Task: estimate the HSE result for Ga₂S₃ (space group R3̄c, rhombohedral).
Answer: cell volume per atom 18.1 A^3/atom
When Ga2S3 (Cc) is measured, the volume is 21.34 Å³/atom (294 K, diffraction).

Task: estimate the r²SCAN result for Ca2Au (space group Cmce) (-0.5% uniaxial strain along [100]).
Answer: DOS within ~0.2 eV of E_F 0.745 states/eV per atom

Task: estimate the r²SCAN result for BaSrCuAg (space group F4̄3m, cubic).
Answer: heat of formation -0.05 eV per atom

Q: What does TASK give for MgZrTiO5 (space group Cmc21)?
A: The theoretical electronic band gap is 4.21 eV.

Q: What does vdW-DF3-opt2 give for Na₂CsNbO₄ (space group I4̄2m, tetragonal) (under biaxial strain of -3% in the (001) plane)?
A: The theoretical electronic band gap is 3.83 eV.

Q: What does r²SCAN give for Ta₂Cu (space group Fmmm, orthorhombic)?
A: The lowest zone-center optical phonon frequency (negative if imaginary) is 88.41 cm⁻¹.

Task: estimate the HISS+SOC result for TiTa2Cr (space group P4/mmm).
Answer: cell volume per atom 16.2 A^3/atom

Task: estimate the r²SCAN result for PbLaZnNbO₆ (space group R3, rhombohedral).
Answer: theoretical electronic band gap 3.53 eV